NiAgCu2 (P2/m), (100) in-plane biaxial strain of +1% / SCAN / average DOS within approximately ±0.2 eV of the Fermi level 0.481 states/eV per atom / average Fermi velocity 5.337 10⁵ m/s / E_strain 1.306 meV per atom / average in-plane stress (tensile positive) 2.536 GPa
CaRh3Ge2 (P6/mmm), uniaxial strain ∥ [0001]: -3% / PBEsol (remark: doubtful: the k-mesh, or the interpolation on it, may be too coarse) / average DOS within approximately ±0.2 eV of the Fermi level 0.311 states/eV per atom
Ti3Ge (Pm-3n) / MACE-MPA-0 (machine-learned potential) (remark: without LO-TO splitting) / maximum zone-center phonon frequency (no LO-TO splitting) 319 cm^-1
C6H8N2Te2 (P2_1/c), external pressure of 4.5 GPa / rev-vdW-DF2 / average DOS within approximately ±0.4 eV of the Fermi level 0.093 states/eV per atom
La4SnSiGe4 (P4/m) / PET-OMat-S (machine-learned potential) (remark: without LO-TO splitting) / maximum zone-center phonon frequency (no LO-TO splitting) 196 cm^-1
rhombohedral BaTiO3 / r2SCAN / V/N 13.0 Å^3/atom; vs observed: volume 12.84 Å³/atom (diffraction)
Al6N4PAs (P3m1) / r2SCAN / calculated energy band gap 0.00 eV
TiPt3S3Te4Se (Cm), +2.4% biaxial strain in the (100) plane / LDA / average DOS within approximately ±0.4 eV of the Fermi level 0.354 states/eV per atom
ZrTi3S8 (R-3m) / rVV10 / lowest zone-centre optic mode frequency (negative when imaginary) -117.5 cm^-1
SrMoSe3 (Pm-3m) / PET-MAD-S 1.6 (machine-learned potential) / longitudinal acoustic velocity (polycrystalline average) 4.083 km s⁻¹ / polycrystalline shear wave velocity 1.890 km s⁻¹ / Debye temperature from elastic wave velocities 217.4 K
LiH4PCO3 (P2_1/c), uniaxial strain ∥ [010]: +1.2% / r2SCAN+D3(BJ) / longest H–neighbour distance in the first coordination sphere 1.090 angstrom
Nb3Mo3PbGe (R3), +3% uniaxial strain along [0001] / OFR2 / average DOS within approximately ±0.2 eV of the Fermi level 0.450 states/eV per atom